| Crystal | Symmetry | Case | Functional | Remark | Result | experimental value |
|---|---|---|---|---|---|---|
| CaTi2O4 | Cmcm | - | PBEsol | - | formation energy -3.1 eV/atom | - |
| Ti3C | Immm | dilute In solute | r²SCAN | - | heat of solution of In 1.13 eV; heat of solution of In at saturation 2.10 eV; change of volume by one atom of In 2.0 Å³ | - |
| CsBSe3 | P21/c | - | r²SCAN | - | volume 30 Å³/atom | volume = 28.56 Å³/atom (diffraction) |
| AlVO4 (aluminum vanadate) | P-1 | - | r2SCAN+U | - | computed band gap 3.5 eV | - |
| Ba2Mg7 | R-3m | (10-10) surface | r2SCAN+rVV10 | - | surface energy 0.7 J/m2 | - |
| Ta2Ni3Ge | P63/mmc | - | r²SCAN | - | spin polarisation of the current, negative for the minority spin 19 %; lowest plasma frequency of any direction 2.80 eV; highest plasma frequency of any direction 3.89 eV; resistivity times mean free path 16.4 10⁻¹⁶ Ω m²; resistivity times mean free path, along the best axis 12.1 10⁻¹⁶ Ω m²; resistivity times mean free path, along the worst axis 20.0 10⁻¹⁶ Ω m² | - |
| La9Al5Se21 | R3 | - | PBEsol ΔSCF, scaled to measurement | - | estimated energy of Ce³⁺'s lowest 4f-5d absorption 2.96 eV | - |
| Nb3Te4S2 | C2/m | - | r2SCAN+D4 | - | volume 25 Å³/atom | - |
| Ti2ZnC MAX phase | - | - | LDA | - | formation energy -0.6 eV/atom | - |
| ZnAl4As4Se | R3m | - | r2SCAN+rVV10, without spin-orbit coupling, over all directions | - | mean electron effective mass 0.36 m_e | - |
| Ho2TeSe2 | Immm | - | HSE06 | 4f levels left out | computed band gap 2.0 eV | - |
| FePdSb6 | C2/m | - | r²SCAN | - | shear modulus 56 GPa; Young's modulus 138 GPa | - |
| Sb4Te3 | R-3m | (10-17) surface | r2SCAN+D4 | - | surface energy 0.3 J/m2 | - |
| YNiAl2 | Cmcm | - | r²SCAN | - | shear modulus 65 GPa; Young's modulus 158 GPa | - |
| ZnGaPS | R3m | start: r²SCAN | GW (G0W0@r2SCAN) | - | computed band gap 3.0 eV | - |
| beta-Y2Si2O7 | C2/m | interstitial N | the study of a defect (r2SCAN, against HSE06's band edges) | - | defect's formation energy in mid-gap, under the growth that favours it 4.93 eV; interstitial's formation energy in mid-gap, from its element 3.90 eV | - |
| Sc6SbS4 | Cmcm | - | r²SCAN | - | net magnetic moment 0.0 μB/atom | - |
| Mn3Fe2Ge3 | P63/mcm | - | r²SCAN | - | shear modulus 49 GPa; Young's modulus 127 GPa | - |
| CO (carbon monoxide) | Pnma | (210) face | r2SCAN+rVV10 | - | surface energy 0.0 J/m2 | - |
| Ag2Al2Te3Se | C2 | - | HSE06+D3 | - | computed band gap 2.2 eV | - |
| Cu2Au3 | I4/mmm | (001) face | RPA, on RPBE's structures | - | adsorption energy of CO in the RPA -0.07 eV | - |
| Ba2Zn(PO4)2 | P-3m1 | - | r²SCAN | - | net magnetic moment 0.0 μB/atom | - |
| TbNiGe2 | Cmcm | - | PBEsol | 4f levels left out | computed band gap 0.0 eV | - |
| Ti4Ga2AlGe5 | I-4m2 | - | r²SCAN | - | computed band gap 0.0 eV | - |
| Y2Zr3Ge4 | P21/c | - | r²SCAN | - | shear modulus 69 GPa; Young's modulus 170 GPa | - |
| Hg8Zn7VO16 | C2/m | - | r2SCANh | - | volume 13 Å³/atom | - |
| Sr3Ta6Si4O26 | P-62m | - | r²SCAN | - | computed band gap 3.7 eV | - |
| AgGaGe2Se6 | Cc | - | r²SCAN | - | static permittivity that screens a point charge 9.9 | - |
| La3AlTe6 | Cmc21 | (111) face | r2SCAN+rVV10 | - | surface energy 0.6 J/m2 | - |
| HfTaN | P4/nmm | beryllium interstitial | r²SCAN | with one N atom pushed out of its site, with the framework broken | binding energy of one added Be atom -3.52 eV | - |
| AlAsSe3 | Cmc21 | - | G0W0@r2SCAN (with r2SCAN's spin-orbit coupling added) | - | computed least direct gap by G0W0 with spin-orbit coupling 2.08 eV; computed excess of the least direct gap over the band gap by G0W0 with spin-orbit coupling 0.31 eV | - |
| SrZnO2 (strontium zinc oxide) | Pnma | (101) face | band alignment in G0W0 (on r2SCAN's bands) | - | ionisation energy by G0W0 5.80 eV | - |